DFT (PBEsol) gives α-cristobalite GeO2 (+1.2% biaxial strain in the (001) plane) a cell volume per atom of 15.1 Å³/atom. When unstrained GeO2 (P42/mnm) is measured, the volume is 9.22 Å³/atom (diffraction). DFT (PBE) predicts that Al4Ga3As7 in R3m, No. 160 (+0.75% shear strain between [1-100] and [0001]) has an average nearest-neighbor distance of 2.482 Å, a d_min(Al–first shell) of 2.479 Å and a d_max from Al to its first coordination shell of 2.485 Å.